compound & space group & case & functional & calculated band gap [eV] & experiment \\
\hline
(100)-oriented rutile germanium(IV) oxide surface & P4$_2$/mnm, no. 136 & 13.3 Å film & HSE06@PBE & 3.65 & bulk GeO2 (rutile, P42/mnm): band gap = 4.68 eV \\
niobium molybdenum tungsten selenide (NbMoW$_2$Se$_8$) & Pmm2, no. 25 & - & PBE+D3(BJ) & 0.00 & - \\
gallium aluminum arsenide (GaAlAs$_2$) & Pmn2$_1$, no. 31 & (100) face, 6.0 Å film & HSE06@PBE & 0.94 & - \\
NaSnP & P63mc & (11-20) surface, 7.9 Å film & PBE0@PBE & 2.21 & bulk NaSnP (P63mc): optical gap = 0.95 eV (from a Tauc plot for an indirect gap, at an unstated temperature, by diffuse reflectance) \\